Calculated properties

crystal  symmetry  case  functional  remark  V/N [Å^3/atom]  measured
Sr2Zr7O16  R-3  -  rigid-ion Morse (force field)  -  13.1  -
SrLaAlO4  I4mm  -  DFT (PBEsol)  -  12.5  -
Ta3Ti2C5  C2/m  ε_[010] = +0.75%, uniaxial  DFT (r2SCAN)  -  10.8  -
AgCu3Ni2Sn2  Amm2  -  DFT (PBEsol)  -  14.0  -
Ti2GeSiO8  C2/m  -  DFT (r2SCAN)  -  9.5  -
TiCu  R-3m  -  EAM (force field)  doubtful: it relaxed to a cell whose proportions differ from the given one's by over 8%  15.0  TiCu (P4/mmm): volume = 14.08 Å³/atom (diffraction)
LiCu2Zn  P4/mmm  -  optB86b-vdW  -  12.4  -
CaZn3O4  I-42m  ε_[100] = +0.5%, uniaxial  DFT (r2SCAN)  -  13.1  -
Li2MgCd  Fm-3m  -  MS2  -  18.1  -
Sn2SeTe  R-3m  -  DFT (LDA)  -  28.4  -
Pt  Im-3m  -  PET-MAD-S 1.6 (machine-learned potential)  -  15.7  Pt (Fm-3m): volume = 15.09 Å³/atom (diffraction)
β-Ge3N4  P6_3/m  -1.2% isotropic strain within the (0001) plane  PET-OMat-S (machine-learned potential)  -  12.5  -
InGa5N3Sb3  Cm  -  DFT (PBEsol)  -  19.6  -
Ru2CoAgAl4  R-3m  -  rSCAN  -  13.3  -
ZrTiSi4  F222  ε_[100] = +1.2%, uniaxial  DFT (PBE)  -  15.6  -
SnSi3Ge4  Amm2  -1.2% isotropic strain within the (010) plane  GFN1-xTB (tight binding)  -  23.8  -
Ba2SnTiO6  P4/mmm  +1.5% biaxial strain in the (001) plane  DFT (PBE)  -  14.2  -
KLaHfZrO6  I-4  -  MACE-MPA-0 (machine-learned potential)  -  14.0  -
c-HfO2  -  -  SevenNet-l3i5+D3(BJ) (machine-learned potential)  -  10.7  volume = 11.15 Å³/atom (diffraction)
Hf2TiO6  Immm  -  MACE-MPA-0 (machine-learned potential)  -  10.4  -
tetragonal PbTiO3  P4mm  -  SCAN  -  12.6  volume = 12.66 Å³/atom (90 K, diffraction)
W2MoO9  Cmmm  +3% biaxial strain in the (010) plane  PET-OMat-S (machine-learned potential)  -  16.3  -
Ti7NiSi8  Cm  -4.5% biaxial strain in the (001) plane  SevenNet-l3i5 (machine-learned potential)  -  14.3  -
CaHf2O5  Cmcm  -0.75% isotropic strain within the (001) plane  MACE-MPA-0 (machine-learned potential)  -  14.7  -